{"compound": "ordered Pd2Ge0.5Si0.5", "space_group": "P-6m2", "method": "DFT (PBEsol)", "electronic DOS in a window of about ±0.2 eV centered on the Fermi energy [states/eV per atom]": 0.510}
{"compound": "ZnSnSSe", "space_group": "P4/mmm", "method": "PET-MAD-S 1.6 (machine-learned potential)", "min. optical phonon freq. at Γ (imag. as negative) [cm⁻¹]": -120.8}
{"compound": "TaRu", "space_group": "P4/mmm", "system": "+2% biaxial strain parallel to (001), zero out-of-plane strain", "method": "MACE-MPA-0 (machine-learned potential)", "total energy per atom referenced to zero strain [meV/atom]": 19.91, "direction-averaged in-plane stress σip (positive for tension) [GPa]": 9.304}
{"compound": "wurtzite ZnO", "space_group": "P63mc", "system": "-3% isotropic strain within the (0001) plane", "method": "PET-MAD-S 1.6 (machine-learned potential)", "total energy per atom referenced to zero strain [meV/atom]": 14.85, "direction-averaged in-plane stress σip (positive for tension) [GPa]": -6.813}
{"compound": "ordered Hf0.25Ti0.75GeSi", "space_group": "C2", "method": "PET-OMat-S (machine-learned potential)", "min. optical phonon freq. at Γ (imag. as negative) [cm⁻¹]": 80.08}
{"compound": "WS3", "space_group": "P6/mmm", "method": "DFT (PBE)", "volume per atom [Å^3/atom]": 28}
{"compound": "SnPb3Ge4", "space_group": "P-43m", "method": "r2SCAN meta-GGA", "E_form [eV per atom]": 0.2}
{"compound": "Rb2GeSe3", "space_group": "C2/m", "system": "+1.5% isotropic strain within the (001) plane", "method": "DFT (PBEsol)", "CBM effective mass [mₑ]": 0.97}
{"compound": "GeC3O8", "space_group": "C2", "method": "GLLB-SC", "CBM effective mass [mₑ]": 0.99}
{"compound": "ordered W0.5Mo0.5SSe", "space_group": "P-6m2", "system": "+3% isotropic strain within the (0001) plane", "method": "PBE+D3(BJ)", "remark": "without LO-TO splitting", "maximum zone-center phonon frequency (no LO-TO splitting) [cm⁻¹]": 439}
{"compound": "Cd5HgTe6", "space_group": "P3m1", "method": "DFT-LDA", "volume per atom [Å^3/atom]": 33}
{"compound": "Li6NbAsO8", "space_group": "P2", "system": "uniaxially strained by +3% along [010]", "method": "PET-MAD-S 1.6+D3(BJ) (machine-learned potential)", "total energy per atom referenced to zero strain [meV/atom]": 3.641, "uniaxial tensile stress (negative in compression) [GPa]": 4.291}
{"compound": "TaP", "space_group": "P-6m2", "method": "optB88-vdW", "bulk modulus B [GPa]": 198, "measured": "TaP (I41md): bulk modulus 225 GPa (synchrotron XRD in a diamond anvil cell)"}
{"compound": "LaSn2NbO6", "space_group": "P4/mmm", "method": "SevenNet-0 (machine-learned potential)", "volume per atom [Å^3/atom]": 16}
{"compound": "ordered YSc0.5In1.5N3", "space_group": "C2", "method": "HSEsol", "calculated lowest direct bandgap [eV]": 2.340}
{"compound": "In2AlNAs2", "space_group": "Imm2", "method": "PET-MAD-S 1.6 (machine-learned potential)", "E_form [eV per atom]": -0.3}
{"compound": "YInAlN3", "space_group": "I4mm", "method": "DFT (PBEsol)", "remark": "doubtful", "CBM effective mass [mₑ]": 0.30}
{"compound": "MgS", "space_group": "R3m", "method": "HSE06 hybrid DFT", "calculated bandgap [eV]": 4.6}
{"compound": "Pt3NiSi4", "space_group": "Pm", "method": "AM05", "remark": "doubtful: it includes the strain energy of another functional's geometry", "E_form [eV per atom]": -0.7}
{"compound": "TiCoNiGa", "space_group": "P4mm", "system": "keeping the TiCoNiAl lattice", "method": "r2SCAN meta-GGA", "total magnetic moment per atom [μB/atom]": 0.3}
{"compound": "cubic perovskite PbSnO3", "space_group": "Pm-3m", "method": "DFT-LDA", "calculated lowest direct bandgap [eV]": 2.780, "measured": "PbSnO3 (Fd-3m): band gap 2.8 eV (powder, UV-vis diffuse reflectance)"}
{"compound": "ordered Mg0.5Zn0.5Te", "space_group": "P3m1", "method": "r2SCAN meta-GGA", "calculated lowest direct bandgap [eV]": 2.045}
{"compound": "Ti2CuZnSi4", "space_group": "P-4m2", "system": "+3.6% isotropic strain within the (110) plane", "method": "DFT (PBEsol)", "εzz (z normal to the (110) plane) [%]": -1.250}
{"compound": "IrNi3Sn4", "space_group": "R3m", "method": "DFT (PBE)", "electronic DOS in a window of about ±0.2 eV centered on the Fermi energy [states/eV per atom]": 0.465}
{"compound": "SnSi3", "space_group": "P3m1", "system": "+0.8% uniaxial strain along [11-20]", "method": "GFN1-xTB (tight binding)", "remark": "without LO-TO splitting", "maximum zone-center phonon frequency (no LO-TO splitting) [cm⁻¹]": 446}
{"compound": "MoSe2", "system": "2D slab, under an in-plane biaxial strain of -1%", "method": "LAK", "CBM depth below vacuum [eV]": 3.9}
{"compound": "Sc2InN3", "space_group": "P-3m1", "system": "+2% isotropic strain within the (0001) plane", "method": "DFT-LDA", "static dielectric constant": 51}
{"compound": "ZrNCl", "system": "2D slab", "method": "GLLB-SC", "calculated bandgap [eV]": 3.6}
{"compound": "CaPbHf2O6", "space_group": "Amm2", "method": "SevenNet-0 (machine-learned potential)", "volume per atom [Å^3/atom]": 14}
{"compound": "Sn2PtS4Se2", "space_group": "P-3m1", "method": "rev-vdW-DF2", "mh* (harmonic average over directions) [mₑ]": 1.083}
{"compound": "Mg2PtPb", "space_group": "P63/mmc", "system": "1 GPa", "method": "WC", "volume per atom [Å^3/atom]": 21}
{"compound": "LuCeSn6", "space_group": "P4/mmm", "method": "SevenNet-0 (machine-learned potential)", "elastic tensor component C44 [GPa]": 12.00}